Calculated properties

formula & symmetry & system & method & remark & result & experimental value \\
\hline
TaRhCo & P63/mmc & -1.5% biaxial strain in the (0001) plane & MACE-MPA-0 (machine-learned potential) & - & energy difference ΔE with respect to the unstrained lattice 11.95 meV/atom; mean in-plane normal stress in the tension-positive convention -9.410 GPa & - \\
Zn$_2$Y$_6$Ga$_3$Si & I4mm & - & HSE06 & - & heat of formation -0.57 eV per atom & - \\
Ruddlesden-Popper Ba2SnO4 & I4/mmm & - & QSGW & - & calculated lowest direct bandgap 6.042 eV & - \\
ordered CuGa$_{0.5}$Al$_{0.5}$ & C2/m & - & PBEsol & - & volume per atom 13.3 A^3/atom & - \\
PtS$_2$O$_8$ & C2/m & - & r²SCAN+D3(BJ) & doubtful: it relaxed to a cell whose proportions differ from the given one's by over 8% & heat of formation -1.07 eV per atom & - \\
IrSb & P6$_3$/mmc & +3.6% uniaxial strain along [1-100], other dimensions held & HSE06 & - & average DOS within approximately ±0.2 eV of the Fermi level 0.371 states/eV per atom; mean Fermi speed 9.554 10⁵ m/s; energy difference ΔE with respect to the unstrained lattice 20.87 meV/atom; uniaxial normal stress (compression negative) 9.090 GPa & - \\
Hf3Al2B4 & R32 & +1.6% uniaxial strain along [1-100] & HISS & - & calculated VBM–CBM gap 0.00 eV & - \\
TaVTi$_4$Ga$_2$ & I4/mmm & - & PBEsol+DMFT & - & maximum long-time d-shell magnetic moment in the paramagnetic phase 1.302 μ_B; instantaneous d-shell moment (maximum over sites) 2.215 μ_B; m*/m$_{band}$ 1.673 & - \\
CsLaHgBr$_6$ & P312 & at 1 GPa & r2SCAN & without LO-TO splitting & top zone-centre optical mode 171 cm^-1 & - \\
scheelite-type CaMoO$_4$ & - & +1% biaxial strain in the (001) plane & RS-DDH & - & calculated VBM–CBM gap 5.82 eV & unstrained CaMoO4 (I41/a): band gap = 4.76 eV (single crystal, optical absorption edge) \\
ordered GaP$_{0.8}$Sb$_{0.2}$ & I$\bar{4}$m2 & - & r2SCAN & - & hole effective mass (harmonic mean over directions) 0.208 m₀ & - \\
MgGeO$_3$ & Pmma & - & PET-OMat-S+D3(BJ) (machine-learned potential) & - & θ$_D$ from elastic constants 439.9 K & - \\
CsAgH$_3$ & I4/mmm & - & r2SCAN & - & θ$_D$ from elastic constants 164.9 K & - \\
Cd$_5$SnS$_4$Te$_2$ & P3m1 & - & r2SCAN & - & hole effective mass (harmonic mean over directions) 0.336 m₀ & - \\
Zn$_2$CdTe$_3$ & Cmc2$_1$ & - & r2SCAN & - & average electron effective mass 0.11 m₀ & - \\
ordered GaP$_{0.6}$Sb$_{0.4}$ & I$\bar{4}$m2 & - & BEEF-vdW & without LO-TO splitting & top zone-centre optical mode 336 cm^-1 & - \\